cobalt chromate (CoCrO₄) (Pnma) by DFT-PBEsol -> largest spin moment on one atom 0.590 μB
HfS₃Sn (Pnma) by DFT-PBEsol -> lattice constant a 9.120 Å, lattice constant b 3.667 Å, lattice constant c 13.69 Å, density 5.707 g/cm³, mean distance to the nearest neighbour 2.537 Å, shortest distance from Hf to its first shell of neighbours 2.504 Å; vs experiment: a = 9.139, b = 3.694, c = 13.875 Å (diffraction, on the paper's own axes), density 5.578 g/cm³ (orthorhombic, calculated from X-ray cell)
HgMg2STe2 (P3m1) by DFT-PBE -> density 4.766 g/cm³, mean distance to the nearest neighbour 2.660 Å, lattice constant a 4.456 Å, lattice constant c 10.87 Å, mean distance from the Mg site to its first shell of neighbours 2.638 Å
C₇Mo₆W (Cm), -1% equibiaxial strain in (100) by PET-OMat-S (machine-learned potential) -> volume 10 Å³/atom
NaCl-type lanthanum monotelluride by DFT-PBE (remark: doubtful) -> mean Fermi velocity 6.054 10⁵ m/s
Al₂Ga₃InN₆ (P3m1) by rSCAN (remark: doubtful: it includes the strain energy of another functional's geometry) -> formation energy -0.8 eV/atom
yttrium oxide (Y₂O₃) (Pbcn) by LAK -> calculated smallest direct gap 4.982 eV; vs experiment: Y2O3 (Ia-3): band gap 5.6 eV (approximate)
Ba₂Si₅Sn₃Sr₂ (Cm), -2% equibiaxial strain in (001) by MACE-MPA-0 (machine-learned potential) -> energy relative to the unstrained cell 8.808 meV/atom, mean in-plane stress, positive in tension -2.606 GPa